compound & space group & system & measured & method & remark & mean atomic volume [Å3/atom] \\
\hline
A15 V3Ge & Pm-3n & - & volume 13.65 Å³/atom (diffraction) & MACE-MPA-0 (machine-learned potential) & - & 13 \\
C2H12F6N6Ti & C2/m & - & - & HSE06+D3 & - & 10 \\
Co2PtNi2Al5 & P4mm & P4mm order with 27% unlike pairs & - & PBEsol & - & 12 \\
Co$_2$RuTa & I4/mmm & +0.8% biaxial strain in the (001) plane & - & PBEsol & - & 13 \\
AlGaSb$_2$ & Cm & - & - & r2SCAN & - & 29 \\
C13H10N4O5 & C2 & - & volume 9.89 Å³/atom (120 K, diffraction) & SevenNet-l3i5+D3(BJ) (machine-learned potential) & - & 10 \\
güggenite (Cu$_2$MgO$_3$) & - & +1% uniaxial strain along [100] & unstrained Cu2MgO3 (Pmmn): volume 9.94 Å³/atom (diffraction) & PET-OMAD-S (machine-learned potential) & - & 10 \\
Ni2SiGe & Fm-3m & at 8 GPa & - & SCAN & - & 11 \\
AlAgMgSe$_3$ & Cm & Cm order with 57% unlike pairs & - & r2SCAN & - & 25 \\
Rh$_2$CoFe$_5$ & I4/mmm & -0.75% biaxial strain in the (001) plane & - & r2SCAN & - & 12 \\
LaAgW2O8 & I-4 & - & - & MACE-MPA-0 (machine-learned potential) & - & 15 \\
Pd$_2$Cr & Cmcm & - & - & PBEsol & not the ground state & 14 \\
Sc$_8$Te$_3$Se$_9$ & C2 & +1.5% biaxial strain in the (010) plane & - & HSE06 & - & 26 \\
MnCoF6 & R-3 & - & - & r2SCAN & not the ground state & 12 \\
bismuth oxyselenide (Bi$_2$O$_2$Se) & I4/mmm & +0.75% uniaxial strain along [100] & unstrained Bi2O2Se (I4/mmm): volume 18.49 Å³/atom (diffraction) & r2SCAN & - & 19 \\
RbNaZnS2 & C2/c & - & - & AM05 & - & 25 \\